[r2SCAN] Zn2OS in I-42d: magnetic moment = 0.0 μB/atom
[r2SCAN] Heusler ScAu2In: volume = 19 Å³/atom [measured: volume 18.73 Å³/atom (diffraction)]